Computed values

compound & symmetry & system & functional & remark & result & measured \\
\hline
monoclinic ZrO2 & P21/c & - & PBE & - & volume 12 A^3/atom & volume = 11.88 Å³/atom (diffraction) \\
SnCd2Se2Te & P3m1 & As substituting for Se (next to 3 Cd and 3 Sn), 1 in 8 & PET-OMat-S (machine-learned potential) & - & substitution energy E$_{sub}$ 1.0 eV & - \\
rhombohedral Mn$_{2}$STe(11$\bar{2}$0) surface & R3m & 4.2 Å thin film & PBE & - & electron affinity (EA) 4.4 eV & - \\
tetragonal Mg$_{3}$Zn$_{2}$O$_{5}$ & I4/mmm & Cd$_\text{Mg}$ defect (site 1 of 2), 1 out of 15 & LDA & doubtful: it includes the strain energy of another functional's geometry & substitution energy E$_{sub}$ 4.3 eV & - \\
trigonal In$_{2}$PSb(11$\bar{2}$0) surface & P3m1 & 6.6 Å thin film & PBE & doubtful: it includes the strain energy of another functional's geometry & surface energy γ 0.3 J/m^2 & - \\
orthorhombic In$_{2}$B$_{2}$AsP$_{3}$ & Fmm2 & - & PBE & - & E$_{f}$ 0.1 eV per atom & - \\
Al2TeSe & R3m & sheet, 4 layers & MACE-MPA-0+D3(BJ) (machine-learned potential) & - & energy of cleavage 0.3 J/m^2 & - \\
CsBrF & I4/mmm & (110) surface, 9.1 Å film & SevenNet-0 (machine-learned potential) & - & surface energy γ 0.1 J/m^2 & - \\